Simulation summary

Compound	Symmetry	Case	Functional	Result	experimental value
beryllium chloride (BeCl2)	P-3m1	-	rev-vdW-DF2	volume 17.3 Å³ per atom	BeCl2 (Ibam): volume 22.58 Å³/atom (diffraction)
LiRhAl2	Fm-3m	+2% biaxial strain in the (001) plane	PET-OMat-S (machine-learned potential)	lowest optical-branch frequency at the BZ center (negative for an imaginary mode) 188.3 cm^-1	-
Na2TiWO6	P4/mmm	-	SevenNet-0 (machine-learned potential)	volume 12.0 Å³ per atom	-
Ge2SbGaTe5	P3m1	-	r2SCAN+rVV10	volume 28.2 Å³ per atom	-
MoHf3N4	R-3m	at 1.5 GPa	CHGNet 0.3.0 (machine-learned potential)	volume 11.3 Å³ per atom	-
indium gallium zinc oxide (ZnInGaO4)	R3m	-	SevenNet-l3i5+D3(BJ) (machine-learned potential)	volume 11.9 Å³ per atom	-
zinc-blende SiGe	-	-	r2SCAN	theoretical density 3.927 g/cm3; average nearest-neighbor distance 2.400 angstrom; cell parameter a 5.544 angstrom; minimum Si–neighbor distance d_min 2.400 angstrom	-
berndtite (tin(IV) sulfide)	P-3m1	(0001)-plane biaxial strain: +3%, cell clamped out of plane	HSE06@PBE	calculated direct gap Eg,dir 1.943 eV	unstrained SnS2 (CdI2 type, P-3m1): smallest direct gap 2.88 eV (single crystal, forbidden direct transitions, optical absorption)